| Formula | Symmetry | Theory | Volume [Å³/atom] | measured |
|---|---|---|---|---|
| orthorhombic CaPtZn | Cmcm, No. 63 | r2SCAN meta-GGA | 20 | - |
| alpha-Eu$_{2}$Mo$_{3}$O$_{12}$ | - | r2SCAN meta-GGA | 14 | volume 13.86 Å³/atom (300 K, diffraction) |
| cubic Ca$_{3}$FeAlSi$_{3}$O$_{12}$ | Ia-3, No. 206 | r2SCAN+U | 11 | - |
| Ga16Ge8SeS7 | I-4 | r2SCANh | 22 | - |